Computed values

Cd6S5O in No. 146 was studied in r²SCAN, where its directional harmonic mean hole mass ⟨1/m_h*⟩⁻¹ equals 0.380 m_0 and its enthalpy of mixing ΔH_mix from the P63mc end members CdO and CdS equals 24.47 meV atom⁻¹. Within HISS, InAl2B2As5 in No. 1 is found to have a theoretical largest spacing between adjacent energy levels near the Fermi level of 1.132 eV and a theoretical energy gap between occupied and unoccupied states of 1.132 eV. SrPd2Bi2 in No. 2 was studied in r²SCAN, where its cell parameter a equals 4.804 Å, its unit-cell edge length b equals 4.925 Å and its lattice constant c equals 10.80 Å. Within HISS, Cu substituting for Co (next to 4 B, 2 Co and 9 Fe) in Fe3Co4NiB4 in Amm2 (1 in 12) is found to have a density of electronic states g(E) within roughly 0.4 eV on either side of the Fermi level of 0.203 states/eV per atom, a spin polarisation near the Fermi level of 6.07 %, a total spin moment m_s of the cell of 44.22 Bohr magnetons and a maximum local spin moment of 3.089 Bohr magnetons. Within vdW-DF2, the neutral La vacancy (V_La) in La2CrIr3P4 in No. 115 (30-atom cell) (remark: not the ground state; doubtful) is found to have a total spin moment m_s of the cell of 6.8 Bohr magnetons. Within GGA-PBEsol, Sm2CN2O2 in No. 164 is found to have a V/N of 14.5 A^3/atom. Within SCAN+rVV10, CdAg5Al10 in No. 8 (close pair) is found to have a density of electronic states g(E) within roughly 0.4 eV on either side of the Fermi level of 0.327 states/eV per atom. Within optB88-vdW, LuScNi2Ga4 in No. 38 (remark: doubtful: it includes the strain energy of another functional's geometry) is found to have an enthalpy of mixing ΔH_mix from the Cmcm end members ScNiGa2 and LuNiGa2 of 2.699 meV atom⁻¹. ScHfZrZn3 in No. 139 was studied in PET-MAD-S 1.6 (machine-learned potential), where its polycrystalline shear wave velocity equals 1.921 km/s and its Debye temperature from elastic constants equals 245.1 K. The (100) facet of U2Ir2In in No. 127 (11.4 Å film) was studied in GGA-PBEsol, where its mean distance to the closest neighbouring atom equals 2.753 Å, its film thickness measured between the outermost atomic centers equals 9.892 Å and its shortest nearest-neighbor distance equals 2.704 Å. The (11-20) facet of NbMoRuC in No. 187 (7.5 Å film) was studied in r²SCAN, where its work function φ equals 3.96 eV. Within OFR2, Pt at the Rh position (Pt_Rh) in RhTaO4 in No. 13 (1 in 4) (remark: doubtful: it includes the strain energy of another functional's geometry) is found to have an energy of substitution of 1.91 eV. Within r²SCAN, Mg2YPd3 in No. 123 is found to have a cell parameter a of 3.328 Å and a lattice constant c of 9.604 Å. The (010) surface of Au4CuGa2 in Pbam (12.0 Å film) was studied in HSE, where its work function φ equals 4.67 eV. Within r²SCAN, neutral Hg on the Mg site (Hg_Mg) (site 2 of 2) in Mg2Cd3HgS6 in No. 8 (36-atom cell, from the pure elements) is found to have a formation enthalpy of 2.89 eV. Within SevenNet-l3i5 (machine-learned potential), the (110) facet of VNi5 in No. 12 (9.4 Å film) is found to have a surface energy per unit area of 2.42 J/m2. V6FeIr in No. 200 was studied in r²SCAN, where its K_0 equals 244 GPa. The (010) surface of TaRu6Ga5 in Cmmm (6.4 Å film) was studied in PET-MAD-S 1.6 (machine-learned potential), where its surface energy per unit area equals 1.97 J/m2. The (11-20) facet of Cs2PtF6 in No. 164 (12.4 Å film) was studied in HSE, where its theoretical VBM–CBM gap equals 4.48 eV. The neutral Hf vacancy (V_Hf) in Hf2Fe3Sn in No. 194 (36-atom cell) was studied in r2SCAN+rVV10, where its density of electronic states g(E) within roughly 0.4 eV on either side of the Fermi level equals 0.607 states/eV per atom, its spin polarisation near the Fermi level equals -17.12 % and its maximum local spin moment equals 2.411 Bohr magnetons. Within GGA-PBEsol, UGeTe in No. 139 is found to have a density of electronic states g(E) within roughly 0.2 eV on either side of the Fermi level of 2.249 states/eV per atom, a spin polarisation near the Fermi level of 78.99 % and a maximum local spin moment of 1.643 Bohr magnetons. Experimentally, it has an ordered moment of 1.5 μB (for U, 4 K, neutron powder diffraction). Within r²SCAN, the (100) surface of Rb2VF2Br4 in I4/mmm (11.2 Å film) is found to have an EA of 5.68 eV. Within rVV10, TiWB2 in No. 38 is found to have a density of electronic states g(E) within roughly 0.2 eV on either side of the Fermi level of 0.210 states/eV per atom and an avg. Fermi velocity v_F of 4.781 10⁵ m/s. In substituting for Al (site 3 of 4) in GaAlP2 in P3m1 (1 in 16) was studied in GGA-PBEsol, where its energy of substitution equals 0.90 eV.